NiAs-type FeN / r²SCAN / cell volume per atom: 9 A^3/atom [measured: volume 7.29 Å³/atom (diffraction)]
thiospinel MnSc$_2$S$_4$ / r2SCAN+rVV10 / volumetric mass density: 3.07 g/cc / energy above the convex hull of competing phases: -16 meV atom⁻¹ / cohesive energy: 5.37 eV/atom [measured: density 3.03 g/cm³ (spinel)]
MnCo$_4$Al (Cmmm, orthorhombic), transition: Curie / PBE linear response / Curie-Weiss temperature from linear response: 1384 K / width of the magnon spectrum calculated by linear response: 1005 meV
ScPtAs (F$\bar{4}$3m, cubic), non-spin-polarized / r²SCAN / ΔH$_f$: -1.3 eV/atom
CoFeSeS$_3$ (Pm, monoclinic), non-spin-polarized / r²SCAN / cell volume per atom: 15 A^3/atom
FeSbO$_4$ (P2$_1$/c, monoclinic) / r2SCAN+U / net magnetization: 0.0 μ_B/atom
Hg$_5$SCl$_4$ (P$\bar{1}$, triclinic) / r2SCAN+rVV10 / ΔH$_f$: -0.6 eV/atom
KAg3Cu2S3 (P63/mcm) / r2SCAN+rVV10 / net magnetization: 0.0 μ_B/atom
RbPbSb (P6$_3$mc, hexagonal) / HSEsol / ΔH$_f$: -0.3 eV/atom
D019 Sc$_3$In / r²SCAN / maximum local magnetic moment: 0.46 μ_B / magnetisation μ$_{0M}$: 0.24 T / unsigned degree of spin polarisation at E$_F$: 80 % [measured: ordered moment 0.051 μB (for Sc, magnetisation), saturation moment per atom 0.0413 μB]
Rb$_2$MnCl$_4$ (I4/mmm, tetragonal) / r2SCAN+U / cell volume per atom: 30 A^3/atom [measured: volume 29.40 Å³/atom (diffraction)]
KNb$_3$O$_2$N$_4$ (C2/c, monoclinic) / r2SCAN+rVV10 / ΔH$_f$: -1.6 eV/atom